Benchmark for C10H16N4O4 (P21/c)

Volume
- calculated, rev-vdW-DF2: 9.344 Å³/atom
- calculated, HSE06+D3(BJ): 9.243 Å³/atom
- calculated, r2SCAN+D3(BJ): 9.109 Å³/atom
- calculated, rVV10: 9.234 Å³/atom
- calculated, PET-OMat-S+D3(BJ) (machine-learned potential): 9.246 Å³/atom
- calculated, optPBE-vdW: 9.464 Å³/atom
- expt.: 8.65 Å³/atom (100 K, diffraction)
- expt.: 9.65 Å³/atom (diffraction)